Task: estimate the HSE06 result for β-tridymite silicon dioxide in P63/mmc (sheared by +0.75% between the [11-20] and [0001] axes).
Answer: calculated minimum direct band gap 7.186 eV, total energy per atom referenced to zero strain 0.149 meV per atom and shear component of the stress tensor 0.370 GPa
Measurements on unstrained SiO2 (P42/mnm) find an optical gap of 8.75 eV (single crystal, 290 K, optical absorption threshold).

Task: estimate the B3PW91 result for In2Al4As5Sb in P3m1 (at 8 gigapascals).
Answer: calculated minimum direct band gap 1.962 eV

Q: What does vdW-DF-C09 give for Ga2TaPO8 in Cmmm (at 6 gigapascals)?
A: The calculated minimum direct band gap is 1.385 eV.

Task: estimate the PBEsol result for the K-Au-Sn compound K3AuSn4 in Pmmn (at 1 gigapascals).
Answer: calculated minimum direct band gap 0.324 eV